Simulation summary

At the DD-r2SCANH with spin-orbit coupling level, SnBrCl in Pnma shows a calculated electronic band gap of 3.9 eV.
At the r²SCAN level, boron thiophosphate (BPS$_{4}$) in I222 shows a formation enthalpy of -0.4 eV/atom.
At the r2SCAN+U level, LiMn$_{5}$O$_{6}$ in P31m shows a formation enthalpy of -1.9 eV/atom.
According to r²SCAN, EuPaCo$_{2}$H$_{6}$ in P4/mmm has a crystal density of 9.06 g/cm³, an atomization energy per atom of 3.52 eV/atom and a DOS at E$_{F}$ of 0.54 per eV per atom.
At the HSEsol level, Ca$_{2}$SbCl in I4$_{1}$/amd shows an average volume per atom of 29 Å³ per atom.
At the r²SCAN level, Hf$_{3}$Ti$_{2}$Si$_{3}$ in P6$_{3}$/mcm shows a magnetization M of 0.0 μB per atom.
At the r2SCAN+rVV10 level, K3TaTe5 in P-62m shows a formation enthalpy of -0.8 eV/atom.
According to r²SCAN, KTcO(PO$_{4}$) in C2/c has a crystal density of 4.11 g/cm³ and an atomization energy per atom of 5.21 eV/atom.
At the r²SCAN level, NiGa2S4 in P-3m1 shows an average volume per atom of 20 Å³ per atom.
At the r²SCAN level, YNb4C5 in R-3m shows a K$_{0}$ of 267 GPa.
At the HSE06 level, AgScTe$_{2}$ in P3m1 shows a calculated electronic band gap of 1.3 eV.
According to r²SCAN, Zr$_{3}$Ti$_{2}$Ge$_{3}$C in P6$_{3}$/mcm has an average volume per atom of 16 Å³ per atom.
According to r²SCAN, LS2 (Li$_{2}$Si$_{2}$O$_{5}$) in Ccc2 has an average volume per atom of 11 Å³ per atom. Experimentally, Li2Si2O5 (Ccc2) has a volume of 11.23 Å³/atom (293 K, diffraction).
According to r²SCAN, Rb$_{2}$LiAlF$_{6}$ in R3 has a formation enthalpy of -3.3 eV/atom.
According to PBE force theorem, mean field, triiron phosphide (Fe$_{3}$P) in I-4 (transition: Curie) has a T$_{C}$ (MFA, magnetic force theorem) of 1326 K.
According to PBE, Li$_{2}$OsPtB$_{2}$ in Fdd2 has an average volume per atom of 13 Å³ per atom.
At the r²SCAN level, KNi$_{2}$VSe$_{4}$ in Pma2 shows a magnetization M of 0.0 μB per atom.
At the r2SCAN+rVV10 level, NaCrTe$_{2}$ in P-3m1 (remark: the magnetic order is undecided) shows a magnetization M of 0.0 μB per atom. Experiment gives it a saturation moment per atom of 0.65 μB (single crystal, in a saturating field, 2 K, SQUID magnetometry).
At the r²SCAN level, CuV2O6 in P4/mmm shows a crystal density of 1.80 g/cm³ and an atomization energy per atom of 5.43 eV/atom.
At the PBE+U linear response, Monte Carlo level, HeCoF$_{3}$ in I4/mcm (transition: Néel) shows a linear-response Néel temperature T$_{N}$ of 521 K.
According to r2SCAN+U, ZnAlCrO$_{4}$ in Imma has a site magnetic moment (max.) of 2.43 μ_B, a saturation magnetization of 0.00 T and an energy gain of the FM state over the most stable alternative spin configuration of -15 meV per magnetic atom.
At the r²SCAN level, V$_{3}$BeN in Cmcm shows a magnetization M of 0.0 μB per atom.
According to the Bethe-Salpeter equation (on r2SCAN's bands), CdXe$_{2}$Br$_{2}$ in P-3m1 (gap: HSE06) has a S$_{1}$ exciton binding energy (BSE) of 0.864 eV, an energy of the first bright exciton relative to the lowest singlet exciton of 349 meV, a total oscillator strength of the lowest bright exciton of 2.54 per nm³ and a ΔE$_{ST}$ of 212.3 meV.
At the r2SCAN+rVV10 level, stannic fluoride (SnF$_{4}$) in I4$_{1}$/a shows a crystal density of 5.62 g/cm³ and an atomization energy per atom of 4.07 eV/atom. In experiments on SnF4 (I4/mmm), the density is 4.78 g/cm³ (292 K) and the cohesive energy is 3.69 eV per atom (heats of formation).
At the r2SCAN+rVV10 level, Na$_{2}$Sr(OH)$_{2}$S·6H$_{2}$O in Cm shows an average volume per atom of 9 Å³ per atom.
According to r2SCAN+rVV10, Cu2PtCl4F2 in C2/m has a crystal density of 4.58 g/cm³, an energy above the convex hull of competing phases of 72 meV per atom and an atomization energy per atom of 3.39 eV/atom.
At the PBE level, K$_{3}$LiPd$_{2}$O$_{6}$ in C2/m shows a crystal density of 4.63 g/cm³ and an atomization energy per atom of 3.58 eV/atom.
At the PBE level, EuCo$_{2}$Ni$_{2}$B$_{4}$ in P-4 shows a crystal density of 7.51 g/cm³, an energy above the convex hull of competing phases of 30 meV per atom, an atomization energy per atom of 5.55 eV/atom and a DOS at E$_{F}$ of 0.67 per eV per atom.
According to r²SCAN, Eu$_{4}$Cr$_{2}$N$_{5}$H$_{3}$ in Pmmm has a magnetization M of 2.1 μB per atom.
At the PBE level, Sn$_{3}$Se$_{4}$ in Pbam shows a magnetization M of 0.0 μB per atom.
At the PBE level, vacancy-ordered double perovskite Cs2RuCl6 in Fm-3m shows a site magnetic moment (max.) of 1.27 μ_B, a saturation magnetization of 0.08 T, a magnitude of the spin polarization at the Fermi level of 100 % and an energy gain of the FM state over the most stable alternative spin configuration of 11 meV per magnetic atom.
At the r²SCAN level, gamma-Fe2SiO4 in Fd-3m shows a magnetization M of 1.1 μB per atom.